First-principles data

Formula; Symmetry; System; Theory; V/N [Å^3/atom]; lab value
Au1 Mg1 O3 Y1; #8; -; r2SCAN; 13.6; -
Au1 Cu1 Se5 Ta2; #11; -; r2SCAN+rVV10; 21.2; -
Bi1 Ca2 N3 Sr1; #12; -; r2SCAN; 21.6; -
Nb1 O2 Tl1 Y1; #2; -; r2SCAN; 17.1; -
ZrMoO4; P21/c; -; r2SCAN; 11.4; -
B12 Hf1; #225; -; r2SCAN; 7.7; -
BaLaTaO5; P-1; -; r2SCAN; 14.9; -
Al2 F11 H1 K2 Mg2 O1; #19; -; r2SCAN; 13.3; -
Ge1 N1; #12; -; r2SCAN; 14.0; -
Cu1 Ni1 S4 Y1; #91; -; r2SCAN+rVV10; 18.7; -
Mn2HfSe4; P4122; -; r2SCAN+rVV10; 23.7; -
InRuO3; Pnma; -; r2SCAN+rVV10; 11.0; -
Al16 Os7 Sc6; #225; -; r2SCAN; 16.2; -
Hf1 O4 Rh1; #11; -; r2SCAN; 12.7; -
In5 Pd7; #2; -; r2SCAN; 17.0; -
CaMo; P4/nmm; -; r2SCAN; 29.3; -
Al1 O4 V1; #216; -; HSE06; 20.7; -
Ni1 S3 Te1 V1; #99; -; r2SCAN+rVV10; 18.1; -
Co1 O4 Rh2; #227; -; r2SCAN+U; 11.1; -
Re1 Si1 Zr1; #129; -; r2SCAN; 16.9; -
O5 P1 V1; #85; -; r2SCAN+rVV10; 10.9; O5 P1 V1 (Pnma): volume = 11.87 Å³/atom (diffraction)
B6 Ti5; #65; -; r2SCAN; 10.0; -
InAl3N4; Pmn21; -; r2SCAN; 11.5; -
Cu9 Ge1; #2; -; r2SCAN; 11.8; -
half-Heusler YNiBi; -; -; r2SCAN; 22.4; -
Ba4 Ir2 O12 Sn1; #166; -; r2SCAN; 14.1; -
IrO2; I41/amd; -; r2SCAN; 13.8; IrO2 (P42/mnm): volume = 10.68 Å³/atom (diffraction)
Hf4 La1 Mo2; #12; NSP calculation; r2SCAN; 21.8; -
Ni2 S1 Se1; #166; -; r2SCAN+rVV10; 14.9; -
O4 Sr1 Ta3; #140; -; r2SCAN; 14.3; -
Au2SeS4; P21/m; -; r2SCAN; 25.3; -
CaY2Ag2O5; R-3m; -; r2SCAN; 14.7; -